| Crystal | Space group | System | experiment | Theory | Remark | Result |
|---|---|---|---|---|---|---|
| rhombohedral Mo3Te4 | No. 148 | (11-20) plane strained biaxially by -0.8% | unstrained Mo3Te4 (R-3): volume 24.94 Å³/atom (293 K, diffraction) | DFT (PBEsol) | - | atomic volume 24.6 Å³ per atom |
| trigonal Ti3IrCo2 | No. 164 | - | - | PBEsol+DMFT | - | long-time d-shell moment in the paramagnet (maximum over sites) 0.785 μB; maximum equal-time d-shell moment 1.617 μB; effective mass enhancement 1.864 |
| tetragonal NOClF4 | No. 108 | under 1 GPa | - | AK13 | doubtful | electron effective mass m* 3.08 m0 |
| tetragonal Hf3NiRh2 | No. 123 | - | - | HSEsol | - | electronic DOS in a window of about ±0.2 eV centered on the Fermi energy 0.503 states/eV per atom |
| tetragonal TiTe3 | No. 123 | lattice fixed to that of SnTe3 | - | HSE12s | doubtful | magnetic moment per atom 0.27 μB/atom |
| monoclinic Ca2Ag2AlSn3 | No. 8 | under 0.5 GPa | - | SOGGA | - | atomic volume 22.6 Å³ per atom |
| C10H8BrN3O2 | P21/m | -2% biaxial strain in the (001) plane | - | HSE06+D3(BJ) | - | calculated E_g (direct) 3.276 eV |
| hexagonal ZnTe | No. 181 | (11-20)-plane biaxial strain: -3.6%, cell clamped out of plane | unstrained ZnTe (F-43m): hole mass 0.6 m_e (300 K); unstrained ZnTe (cubic, F-43m): band gap 2.26 eV (300 K) | HSE06 hybrid DFT | - | calculated E_g (direct) 1.490 eV; hole effective mass (harmonic mean over directions) 0.234 m0; total energy per atom referenced to zero strain 30.22 meV/atom; half-trace of the in-plane stress tensor (compression negative) -5.438 GPa |
| TlPbI2Br | Pmmm | at 0.5 GPa | - | r2SCAN meta-GGA | - | hole effective mass (harmonic mean over directions) 0.354 m0 |
| trigonal Pb7Bi2 | No. 162 | (0001) plane strained biaxially by -1.6% | - | r2SCAN meta-GGA | - | atomic volume 30.9 Å³ per atom |
| monoclinic ordered Sn0.5Ge0.5Se0.125S0.125Te0.75 | No. 6 | (001) plane strained biaxially by +2% | - | HSE06 hybrid DFT | - | calculated E_g (direct) 0.590 eV; total energy per atom referenced to zero strain 0.072 meV/atom; half-trace of the in-plane stress tensor (compression negative) -0.194 GPa |
| monoclinic In3PAs2 | No. 6 | Pm configuration, 44% heteroatomic pairs | - | GFN1-xTB (tight binding) | - | bulk modulus K 58 GPa |
| rokühnite (H4FeO2Cl2) | - | ε_[001] = -1.5%, uniaxial | - | vdW-DF-cx | - | largest local spin magnetic moment μ_spin 3.518 μB; σ (uniaxial, tension positive) -0.604 GPa |
| TiPt2S3Se3 | P3m1 | - | - | HSE06+D3 | - | theoretical density 6.867 g cm⁻³; mean distance to the closest neighbouring atom 2.434 Å; a-axis lattice constant 3.567 Å; unit-cell edge length c 16.92 Å; avg. NN distance at the Ti site (6 neighbors) 2.498 Å |
| Ca4HfPtO8 | P2/m | - | - | v2-sregTM | - | median optical excitation energy 7.521 eV |
| trigonal GeSb4Se7 | No. 164 | - | - | BEEF-vdW | - | atomic volume 28.8 Å³ per atom |
| trigonal BaMgCu2P2 | No. 164 | - | - | r2SCAN meta-GGA | - | a-axis lattice constant 4.067 Å; unit-cell edge length c 7.827 Å; theoretical density 5.194 g cm⁻³; mean distance to the closest neighbouring atom 2.573 Å; distance from copper to the closest atom in its first coordination shell 2.364 Å; distance from Cu to its farthest first-shell neighbor 2.364 Å |
| Ag2WBr6 | R-3 | - | - | r2SCAN meta-GGA | doubtful: it includes the strain energy of another functional's geometry | formation energy per atom -0.54 eV atom⁻¹ |
| Na2ScCrSe4 | P2/m | spins parallel | - | DFT-LDA | - | largest local spin magnetic moment μ_spin 2.800 μB |
| LaOsAl4 | Pmma | - | - | DFT (PBEsol) | - | electronic DOS in a window of about ±0.4 eV centered on the Fermi energy 0.416 states/eV per atom |
| hexagonal Sc3Co2Al4 | No. 174 | spin-paired calculation | - | r2SCAN meta-GGA | - | a-axis lattice constant 7.292 Å; unit-cell edge length c 3.195 Å; theoretical density 4.071 g cm⁻³; mean distance to the closest neighbouring atom 2.540 Å |
| orthorhombic SrCuO2 | - | ε_[001] = -1.2%, uniaxial | - | rMS-RPBEl | - | electronic DOS in a window of about ±0.2 eV centered on the Fermi energy 0.169 states/eV per atom |
| Ta5Pd | P4/mmm | - | - | EAM (force field) | - | bulk modulus K 189 GPa |
| hexagonal YSH | No. 187 | - | - | HSE06 hybrid DFT | doubtful: it includes the strain energy of another functional's geometry | formation energy per atom -1.73 eV atom⁻¹ |